Calculated properties

Within PBE+D3, dolomite calcium magnesium carbonate (R3̄) is found to have a polycrystalline shear modulus G of 45.5 GPa, an aggregate Young's modulus of 118 GPa, a polycrystalline Poisson's ratio ν of 0.291, an elastic stiffness coefficient c11 of 201 GPa, an elastic stiffness coefficient c12 of 68.3 GPa and an elastic stiffness coefficient c13 of 58.6 GPa. In the lab, it shows a shear modulus of 45.72 GPa (trigonal, 298 K, Hill average of single-crystal stiffnesses, ultrasonic pulse), a Young's modulus of 116.6 GPa (dolomite), a Poisson's ratio of 0.295 (dolomite), a C11 of 205 GPa (ultrasonic), a C12 of 71 GPa (ultrasonic) and a C13 of 57.4 GPa (ultrasonic).
Ce3 Ga3 Ge2 O10 S3 (P6̄2c) was studied in revPBE+D3, where its E_f equals -2.06 eV atom⁻¹.